PET-OMAD-S (machine-learned potential) run on MgS in P63mc, started as P63mc finished: V/N = 22.5 A^3/atom; vs observed: MgS (Fm-3m): volume 17.61 Å³/atom (diffraction)